DFT results

We ran SevenNet-l3i5 (machine-learned potential) on RbMn3Cr2S8 (space group C2/m, no. 12) and found that its transverse speed of sound in a polycrystal is 2.518 km/s and its elastic Debye temperature is 306.2 K.
When the Ga_Mg defect in periclase (MgO) (1 out of 16) is calculated with PBEsol (remark: doubtful: the moment doesn't fit the electron count, so bands are partly filled on this k-mesh), the computed widest gap near the Fermi level is 3.378 eV and the computed gap between filled and empty levels is 0.000 eV. As measured, undoped MgO (Fm-3m) has a band gap of 7.8 eV.
We ran PBEsol on a (10-11) film of Mg8Ag6Sn (about 13 Å thick (on the ordered crystal's own axes), with Zn for the outermost Ag) and found that its mean distance to the nearest neighbour is 2.753 Å, its height between the outermost atoms is 11.31 Å and its distance from a replaced site to the nearest atom of the rest of the film is 2.683 Å.
We ran BEEF-vdW on Pb2Sn2SeTe3 (space group C2/m) (remark: doubtful) and found that its mean electron effective mass is 0.12 electron masses.